Computed values

Within MACE-MPA-0 (machine-learned potential), Pd3Au3InSb (space group Pm) is found to have a volume of 18.0 Å³/atom.
Ti3NbCo4Cu2 (space group Amm2) was studied in PET-OMat-S (machine-learned potential), where its volume equals 13.5 Å³/atom.
SrNiCu2 (space group R-3m) was studied in WC, where its volume equals 18.6 Å³/atom.
PdCuAg6 (space group Fmmm) was studied in PET-OMAD-S (machine-learned potential), where its volume equals 15.7 Å³/atom.
Within DFT-PBEsol, Ca2LaYGa4Si3Ge (space group Cm) is found to have a volume of 21.0 Å³/atom.
Within DFT-PBEsol, Rb2TiBr4I2 (space group C2/m) is found to have a volume of 34.3 Å³/atom.
Within DFT-PBEsol, Ti3Fe2Cu (space group P4/mmm) is found to have a volume of 12.9 Å³/atom.
Within DFT-r2SCAN, Fr2NaFeCl6 (space group Fm-3m) is found to have a volume of 28.6 Å³/atom.
Mg4YPt5 (space group P4/mmm) was studied in MACE-MPA-0 (machine-learned potential), where its volume equals 17.0 Å³/atom.
Sr4Se3Te (space group I4/mmm) was studied in DFT-r2SCAN, where its volume equals 32.7 Å³/atom.
In2AlGaSe3Te (space group Pm) was studied in MACE-MPA-0+D3(BJ) (machine-learned potential), where its volume equals 28.7 Å³/atom.
Within DFT (LDA), Al5Si (space group P-62m) is found to have a volume of 15.6 Å³/atom.
Sr2PbF6 (space group Immm) was studied in DFT-r2SCAN, where its volume equals 16.6 Å³/atom.
Within rVV10, InAg6Al (space group P4/mmm) is found to have a volume of 18.4 Å³/atom.
Within PET-OMat-S (machine-learned potential), MnAg3Pt5 (space group Imm2) is found to have a volume of 16.0 Å³/atom.
Sc2GaTe (space group Cmcm) was studied in PET-OMat-S (machine-learned potential), where its volume equals 22.7 Å³/atom.
C4N2H12Cl (space group P2_1/c) was studied in DFT-r2SCAN, where its volume equals 8.6 Å³/atom. Experimentally, it has a volume of 8.97 Å³/atom (100 K, diffraction).
Within DFT-PBEsol, CrIn2Se2S2 (space group Imma) is found to have a volume of 22.9 Å³/atom.
Within DFT (LDA), Ni6AgBi (space group P4/mmm) is found to have a volume of 12.3 Å³/atom.
Sc3Ni3Li2ZnAl3 (space group Imm2) was studied in DFT-PBEsol, where its volume equals 14.3 Å³/atom.
Within DFT-r2SCAN, Al5PSb4 (space group R3m) is found to have a volume of 27.6 Å³/atom.
Within DFT-PBEsol, MoTi2Al3 (space group Pm) is found to have a volume of 15.4 Å³/atom.
Ag3Pd3InSb (space group Imm2) was studied in DFT-PBEsol, where its volume equals 17.0 Å³/atom.
Pb2Si7C (space group Cm) was studied in PET-MAD-S 1.6 (machine-learned potential), where its volume equals 21.6 Å³/atom.